crystal & symmetry & system & functional & result & experiment \\
\hline
SrRu$_{2}$As$_{2}$ & I4/mmm, tetragonal & - & r²SCAN & quadrupole coupling size (Ru) 43.6 MHz; highest NQR line (Ru) 13.1 MHz; field gradient Vzz (As) 1.25 ×10²¹ V/m²; field gradient's asymmetry (As) 0.00; quadrupole coupling size (As) 9.42 MHz; highest NQR line (As) 4.71 MHz & - \\
Cr4SbSe8 & R-3m & - & r²SCAN & magnetic moment 0.85 μB/atom & - \\
Ba2Cu5F14 & C2/c & - & r²SCAN & gap slope with pressure 5.3 meV/GPa; computed gap slope with log volume -0.32 eV; computed least direct gap slope with log volume -0.40 eV; log moment slope with log volume 0.02; hydrostatic bulk modulus 59.9 GPa & - \\
POCl2F & P21/c & - & r²SCAN+rVV10 & electrons per atom (filled shells, P 3p) 1.3; band centre from the valence band top (filled shells, P 3p) -4.64 eV; electrons per atom (filled shells, O 2p) 4.9; band centre from the valence band top (filled shells, O 2p) -1.38 eV; electrons per atom (filled shells, Cl 3p) 5.2; band centre from the valence band top (filled shells, Cl 3p) -1.82 eV & - \\
Sr$_{2}$PdAg$_{3}$ & Pmm2, orthorhombic & - & r²SCAN & width of hyperbolic range 0.00 eV; mean interband ε2 from 800 to 2500 nm 12 & - \\
Ag$_{2}$Sc$_{2}$GeO$_{6}$ & C2/m, monoclinic & - & r²SCAN & distance to the next valence band 1.15 eV & - \\
LaCu$_{2}$P$_{2}$ & P$\bar{3}$m1, trigonal & - & r²SCAN & interband ε2 (3 eV) 10; interband ε2 (5 eV) 9.1 & - \\
LiHgI & Cmcm & - & r²SCAN+rVV10 & volume 34.6 Å³/atom & - \\
Cs$_{4}$AuI$_{3}$ & Cmmm, orthorhombic & - & r²SCAN+rVV10 & formation energy -1.37 eV/atom & - \\
Tl$_{2}$CeSb$_{2}$Se$_{6}$ & C2/m, monoclinic & - & r²SCAN+rVV10 & energy above hull 49 meV/atom; cohesive energy 3.56 eV/atom; density 6.22 g/cm³; formation energy with spin-orbit coupling -0.728 eV/atom & - \\
ScCu$_{4}$Sn & F$\bar{4}$3m, cubic & - & r²SCAN & reflectance (450 nm) 62 %; reflectance (550 nm) 69 %; reflectance (633 nm) 74 %; reflectance (650 nm) 75 % & - \\
Cs2ZrI2Br4 & I4/mmm & - & r²SCAN+rVV10 & nearest neighbours (Zr–Br) 2.63 Å; nearest neighbours (Zr–I) 2.87 Å; nearest neighbours (Cs–Br) 3.92 Å & - \\
Sc$_{4}$SiC$_{2}$Sb & P$\bar{6}$m2, hexagonal & 121Sb nuclear gamma resonance (NGR) spectrum & r²SCAN & isomer shift against InSb (Sb) -0.88 mm/s; quadrupole coupling (Sb) 16.05 mm/s; field gradient Vzz (Sb) -36.6 ×10²¹ V/m²; field gradient's asymmetry (Sb) 0.00 & - \\
Sc$_{3}$In$_{2}$ & R$\bar{3}$m, rhombohedral & - & r²SCAN & wavelength (dip in reflectance) 660 nm; reflectance (dip in reflectance) 46 % & - \\
hexagonal Y$_{2}$O$_{2}$S & P$\bar{3}$m1, trigonal & - & r²SCAN & r2SCAN gap without the coupling 3.41 eV & band gap = 4.6 eV \\
In5Sb & Amm2 & - & r²SCAN & nearest neighbours (In–Sb) 3.06 Å; nearest neighbours (In–In) 3.08 Å & - \\